MACE-MPA-0 (machine-learned potential) run on monoclinic MnCrSc2CSi2 [Cm], Cm order with 33% unlike pairs finished: volume = 14.2 Å³ per atom
DFT-PBEsol run on monoclinic AgNi2S4 [P2/m], at 9 GPa (remark: doubtful: it relaxed to a cell whose proportions differ from the given one's by over 8%) finished: volume = 15.0 Å³ per atom
PET-OMAD-S (machine-learned potential) run on ScAu [Pm-3m] finished: volume = 18.9 Å³ per atom [measured: volume 19.14 Å³/atom (diffraction)]
DFT-r2SCAN run on hexagonal ScSb [P6_3/mmc] finished: volume = 26.1 Å³ per atom [measured: ScSb (Fm-3m): volume 25.05 Å³/atom (diffraction)]
DFT-HSE06 run on Mn2PtNiN [P4/mmm], at 10 GPa finished: volume = 11.7 Å³ per atom
DFT-r2SCAN run on ZrGa2-type Al2Ti, at 6 GPa finished: volume = 15.0 Å³ per atom [measured: Al2Ti (Cmmm) at ambient pressure: volume 16.09 Å³/atom (diffraction)]
DFT (LDA) run on tetragonal BiFeCu [P4/nmm], -0.8% uniaxial strain along [001] finished: volume = 16.1 Å³ per atom
DFT-PBEsol run on orthorhombic PtGeS [Pca2_1] finished: volume = 16.8 Å³ per atom
DFT-PBEsol run on tetragonal Ag6CaGe2 [P4/mmm], -2% biaxial strain in the (001) plane finished: volume = 18.2 Å³ per atom
PET-OMat-S (machine-learned potential) run on tetragonal PdNiCo2 [P4/nmm] finished: volume = 12.0 Å³ per atom
DFT-PBEsol run on tetragonal NaCs2SbO4 [I-4] finished: volume = 21.4 Å³ per atom
HSE06+D3 run on skippenite (Bi2Se2Te) finished: volume = 30.9 Å³ per atom [measured: volume 29.43 Å³/atom (diffraction)]
DFT-r2SCAN run on tetragonal SnIn7Ba2 [P-4m2], -1.5% uniaxial strain along [110] finished: volume = 30.4 Å³ per atom
DFT (LDA) run on tetragonal Ga2CuPS2 [I-4m2], +1.5% uniaxial strain along [001] finished: volume = 18.6 Å³ per atom
DFT-PBEsol run on In7Te [Fm-3m], -0.8% uniaxial strain along [111] (remark: doubtful: the k-mesh, or the interpolation on it, may be too coarse) finished: volume = 26.5 Å³ per atom
EAM (force field) run on tetragonal Cu2NiTi [P4/nmm] (remark: doubtful: it relaxed to a cell whose proportions differ from the given one's by over 8%) finished: volume = 13.3 Å³ per atom
DFT-r2SCAN run on tetragonal Bi2ScBa7O2 [I4/mmm] finished: volume = 38.3 Å³ per atom
DFT-r2SCAN run on monoclinic MgInLaTeSe2 [Pm] finished: volume = 34.2 Å³ per atom
rev-vdW-DF2 run on rhombohedral GeSb6S10 [R-3m], at 1.5 GPa finished: volume = 22.9 Å³ per atom
SevenNet-l3i5 (machine-learned potential) run on monoclinic Ta2VScO8 [P2] finished: volume = 11.7 Å³ per atom
HISS run on trigonal Ru2PbS6 [P-31m], at 4 GPa finished: volume = 17.7 Å³ per atom
PET-OMAD-S (machine-learned potential) run on rhombohedral RbLuO2 [R-3m] finished: volume = 18.3 Å³ per atom [measured: volume 15.98 Å³/atom (diffraction)]
PET-OMat-S (machine-learned potential) run on MnSb2O6 [P42/mnm] (remark: not the ground state) finished: volume = 12.2 Å³ per atom [measured: MnSb2O6 (P321): volume 11.75 Å³/atom (diffraction)]
DFT (LDA) run on tetragonal Al2CoRh4Cr [P4/mmm] finished: volume = 12.7 Å³ per atom
DFT-PBEsol run on Ga3Al5P7As [R3m], +1.5% biaxial strain in the (0001) plane finished: volume = 21.1 Å³ per atom
DFT-PBEsol run on Hf2Ti2In2AlGa [Pmm2] finished: volume = 18.2 Å³ per atom
DFT-PBEsol run on monoclinic Ba5N2SeS [Cm] finished: volume = 29.3 Å³ per atom
SevenNet-0 (machine-learned potential) run on MnPd6In [P4/mmm] finished: volume = 15.9 Å³ per atom
SevenNet-0 (machine-learned potential) run on tetragonal TiHfSr3O7 [I4mm], +0.75% biaxial strain in the (110) plane finished: volume = 14.3 Å³ per atom
MACE-MPA-0+D3(BJ) (machine-learned potential) run on hexagonal CuLu3GeS7 [P6_3], at 5 GPa finished: volume = 17.9 Å³ per atom
DFT-PBEsol run on monoclinic NbTaLa2O8 [C2], -1.5% biaxial strain in the (100) plane finished: volume = 13.3 Å³ per atom
rev-vdW-DF2 run on monoclinic SO3 [P2_1/c], +2% biaxial strain in the (001) plane finished: volume = 13.5 Å³ per atom [measured: unstrained SO3 (P21/c): volume 13.78 Å³/atom (diffraction)]